Benchmark for Sr4Bi6Se13 (P21/m)

### Volume
| source | value | notes |
|---|---|---|
| r2SCAN+rVV10 | 29.01 Å³/atom | calculated |
| experiment | 28.90 Å³/atom | 293 K, diffraction |